{"formula": "ordered Ba0.5Sr0.5In3", "sg": "Fm-3m, no. 225", "xc": "r2SCAN", "ρ [g/cc]": 6.402, "mean nearest-neighbour distance [Å]": 3.473, "lattice parameter a [Å]": 9.824, "avg. NN distance at the In site (12 neighbors) [Å]": 3.473}
{"formula": "AgInSSe", "sg": "Cc", "xc": "PBEsol", "ρ [g/cc]": 5.439, "mean nearest-neighbour distance [Å]": 2.511, "lattice parameter a [Å]": 8.380, "lattice parameter b [Å]": 8.394, "lattice constant c [Å]": 7.116, "angle β between the conventional lattice vectors a and c [°]": 125.5}
{"formula": "cubic perovskite potassium trifluoronickelate", "sg": "Pm-3m, no. 221", "case": "under uniaxial strain of +2.4% in the [110] direction", "xc": "PBE", "ρ [g/cc]": 3.819, "mean nearest-neighbour distance [Å]": 2.192, "minimum first-shell distance around K [Å]": 2.840, "maximum first-shell bond length around potassium [Å]": 2.936, "strain averaged over the two transverse directions [%]": -0.699, "expt.": "unstrained KNiF3 (cubic perovskite, Pm-3m): density = 3.986 g/cm³ (298 K, X-ray density)"}
{"formula": "ZrMoCS", "sg": "P-6m2, no. 187", "case": "P-6m2 configuration, 0% heteroatomic pairs", "xc": "PBEsol", "ρ [g/cc]": 6.909, "mean nearest-neighbour distance [Å]": 2.320, "lattice parameter a [Å]": 3.348, "lattice constant c [Å]": 22.90}
{"formula": "AuSbS2", "sg": "P3m1, no. 156", "xc": "PBEsol", "ρ [g/cc]": 6.303, "mean nearest-neighbour distance [Å]": 2.443, "lattice parameter a [Å]": 4.458, "lattice constant c [Å]": 5.861, "avg. NN distance at the Sb site (4 neighbors) [Å]": 2.562}
{"formula": "B3 aluminum monophosphide", "case": "(001) biaxial strain, ε = +2%", "xc": "PBEsol", "ρ [g/cc]": 2.311, "mean nearest-neighbour distance [Å]": 2.383, "minimum first-shell distance around P [Å]": 2.383, "maximum first-shell bond length around phosphorus [Å]": 2.383, "out-of-plane strain ε⊥ for the (001) orientation [%]": -2.123, "expt.": "unstrained AlP (zincblende, F-43m): density = 2.424 g/cm³ (calculated from unit cell)"}
{"formula": "Sc2In2GaN5", "sg": "Imm2, no. 44", "xc": "PBEsol", "ρ [g/cc]": 6.652, "mean nearest-neighbour distance [Å]": 2.204, "lattice parameter a [Å]": 3.177, "lattice parameter b [Å]": 4.570, "lattice constant c [Å]": 15.79, "avg. NN distance at the Ga site (6 neighbors) [Å]": 2.199}
{"formula": "CsZn4As3", "sg": "P4/mmm", "xc": "r2SCAN", "ρ [g/cc]": 5.525, "mean nearest-neighbour distance [Å]": 2.670, "lattice parameter a [Å]": 4.172, "lattice constant c [Å]": 10.69, "avg. NN distance at the Cs site (20 neighbors) [Å]": 4.045, "expt.": "a = 4.179, c = 10.571 Å (200 K, diffraction)"}
{"formula": "CaF2-type PtGa2", "xc": "PBEsol", "remark": "doubtful", "ρ [g/cc]": 10.65}
{"formula": "Pt3Fe5", "sg": "P4mm, no. 99", "case": "at 12 GPa", "xc": "PBEsol", "ρ [g/cc]": 14.82, "mean nearest-neighbour distance [Å]": 2.474, "avg. NN distance at the Pt site (12 neighbors) [Å]": 2.672}
{"formula": "ZnPbSi", "sg": "P6_3/mmc, no. 194", "xc": "r2SCAN", "ρ [g/cc]": 7.733, "mean nearest-neighbour distance [Å]": 2.918, "lattice parameter a [Å]": 5.015, "lattice constant c [Å]": 5.928, "avg. NN distance at the Zn site (14 neighbors) [Å]": 3.212}
{"formula": "GaIn2BN4", "sg": "P3m1", "xc": "PBEsol", "ρ [g/cc]": 6.329, "mean nearest-neighbour distance [Å]": 1.847, "lattice parameter a [Å]": 3.222, "lattice constant c [Å]": 10.69, "avg. NN distance at the In site (4 neighbors) [Å]": 2.096}
{"formula": "ZnInAl", "sg": "P4mm", "xc": "PBEsol", "ρ [g/cc]": 5.780, "mean nearest-neighbour distance [Å]": 2.684, "lattice parameter a [Å]": 3.111, "lattice constant c [Å]": 6.151, "avg. NN distance at the In site (9 neighbors) [Å]": 2.984}
{"formula": "LiAsF6", "sg": "R-3", "xc": "PBE", "ρ [g/cc]": 3.177, "mean nearest-neighbour distance [Å]": 1.810, "lattice parameter a [Å]": 5.166, "lattice constant c [Å]": 13.29, "avg. NN distance at the As site (6 neighbors) [Å]": 1.772, "expt.": "a = 5.016, c = 13.028 Å (powder XRD)"}
{"formula": "TaSi", "sg": "Cmmm, no. 65", "xc": "PBEsol", "ρ [g/cc]": 11.28, "mean nearest-neighbour distance [Å]": 2.580, "lattice parameter a [Å]": 3.532, "lattice parameter b [Å]": 4.635, "lattice constant c [Å]": 3.760, "avg. NN distance at the Ta site (12 neighbors) [Å]": 2.826}
{"formula": "B5AlN5P", "sg": "P3m1, no. 156", "xc": "PBEsol", "ρ [g/cc]": 3.351, "mean nearest-neighbour distance [Å]": 1.613, "lattice parameter a [Å]": 2.748, "lattice constant c [Å]": 13.79, "average distance from the B site to its first coordination shell [Å]": 1.640}
{"formula": "CsFeBr4", "sg": "P4/mmm, no. 123", "xc": "r2SCAN", "ρ [g/cc]": 3.893, "mean nearest-neighbour distance [Å]": 2.754, "lattice parameter a [Å]": 5.113, "lattice constant c [Å]": 8.296, "avg. NN distance at the Cs site (8 neighbors) [Å]": 3.983}
{"formula": "PbBi", "sg": "P4/mmm, no. 123", "case": "(110) biaxial strain, ε = -2%", "xc": "PBE", "ρ [g/cc]": 10.75}
{"formula": "LaLuSc2O6", "sg": "P-3m1", "xc": "r2SCAN", "ρ [g/cc]": 5.869, "mean nearest-neighbour distance [Å]": 2.114, "lattice parameter a [Å]": 3.640, "lattice constant c [Å]": 12.32, "avg. NN distance at the Lu site (6 neighbors) [Å]": 2.297}
{"formula": "AgCuSn2", "sg": "P-3m1", "xc": "PBEsol", "ρ [g/cc]": 8.334, "mean nearest-neighbour distance [Å]": 2.672, "lattice parameter a [Å]": 4.208, "lattice constant c [Å]": 5.312, "avg. NN distance at the Ag site (8 neighbors) [Å]": 2.808}
{"formula": "rock-salt stannous telluride", "sg": "Fm-3m, no. 225", "case": "(001) biaxial strain, ε = -3%", "xc": "PBEsol", "ρ [g/cc]": 6.997, "mean nearest-neighbour distance [Å]": 3.049, "minimum first-shell distance around Te [Å]": 3.049, "maximum first-shell bond length around tellurium [Å]": 3.144, "out-of-plane strain ε⊥ for the (001) orientation [%]": 0.032, "expt.": "unstrained SnTe (Fm-3m): density = 6.445 g/cm³ (single crystal, 300 K)"}
{"formula": "NaCl-type lanthanum monoantimonide", "case": "(001) biaxial strain, ε = +0.5%", "xc": "PBE", "ρ [g/cc]": 6.119, "mean nearest-neighbour distance [Å]": 3.269, "minimum first-shell distance around Sb [Å]": 3.269, "maximum first-shell bond length around antimony [Å]": 3.289, "out-of-plane strain ε⊥ for the (001) orientation [%]": -0.121}
{"formula": "In4Ga2N3As3", "sg": "Cm, no. 8", "xc": "PBE", "ρ [g/cc]": 5.890, "mean nearest-neighbour distance [Å]": 2.239, "lattice parameter a [Å]": 16.79, "lattice parameter b [Å]": 3.862, "lattice constant c [Å]": 7.742, "angle β between the conventional lattice vectors a and c [°]": 103.5}
{"formula": "In2Ga2PSb3", "sg": "R3m, no. 160", "xc": "PBE", "ρ [g/cc]": 5.150, "mean nearest-neighbour distance [Å]": 2.650, "lattice parameter a [Å]": 4.425, "lattice constant c [Å]": 43.65, "avg. NN distance at the P site (4 neighbors) [Å]": 2.566}
{"formula": "GeTi3O8", "sg": "Pmmm", "xc": "PBE", "ρ [g/cc]": 4.542, "mean nearest-neighbour distance [Å]": 1.947, "lattice parameter a [Å]": 2.946, "lattice parameter b [Å]": 6.526, "lattice constant c [Å]": 6.545, "avg. NN distance at the Ti site (6 neighbors) [Å]": 1.970}
{"formula": "Pd5ZnSe", "sg": "P4/mmm, no. 123", "xc": "PBEsol", "ρ [g/cc]": 10.54, "mean nearest-neighbour distance [Å]": 2.572, "lattice parameter a [Å]": 3.928, "lattice constant c [Å]": 6.912, "avg. NN distance at the Zn site (12 neighbors) [Å]": 2.744, "expt.": "a = 3.936, c = 6.913 Å (single crystal, 100 K, single-crystal synchrotron X-ray diffraction)"}
{"formula": "AlB5As6", "sg": "P-62m, no. 189", "xc": "PBE+D3(BJ)", "ρ [g/cc]": 3.936, "mean nearest-neighbour distance [Å]": 1.994, "lattice parameter a [Å]": 6.062, "lattice constant c [Å]": 7.034, "average distance from the As site to its first coordination shell [Å]": 1.977}
{"formula": "rock-salt HgS", "sg": "Fm-3m", "xc": "PBEsol", "ρ [g/cc]": 9.451, "mean nearest-neighbour distance [Å]": 2.734, "lattice parameter a [Å]": 5.468, "avg. NN distance at the Hg site (6 neighbors) [Å]": 2.734, "expt.": "HgS (red, P3121): density = 8.09 g/cm³ (298 K)"}
{"formula": "Nd2ZnO4", "sg": "I4/mmm, no. 139", "xc": "PBEsol", "ρ [g/cc]": 7.514, "mean nearest-neighbour distance [Å]": 2.169, "lattice parameter a [Å]": 3.957, "lattice constant c [Å]": 11.80, "avg. NN distance at the Zn site (4 neighbors) [Å]": 1.978}
{"formula": "Zn4SnS6", "sg": "Cc, no. 9", "xc": "PBEsol", "ρ [g/cc]": 4.063, "mean nearest-neighbour distance [Å]": 2.356, "lattice parameter a [Å]": 11.86, "lattice parameter b [Å]": 7.003, "lattice constant c [Å]": 11.84, "angle β between the conventional lattice vectors a and c [°]": 107.8}
{"formula": "Au2Sn", "sg": "P63/mmc", "xc": "PBEsol", "ρ [g/cc]": 14.40, "mean nearest-neighbour distance [Å]": 2.834, "lattice parameter a [Å]": 4.907, "lattice constant c [Å]": 5.671, "avg. NN distance at the Sn site (11 neighbors) [Å]": 3.016}
{"formula": "RuPtMn2", "sg": "F-43m, no. 216", "xc": "PBEsol", "remark": "not the ground state; doubtful", "ρ [g/cc]": 12.58, "mean nearest-neighbour distance [Å]": 2.592, "lattice parameter a [Å]": 5.985, "avg. NN distance at the Ru site (8 neighbors) [Å]": 2.592}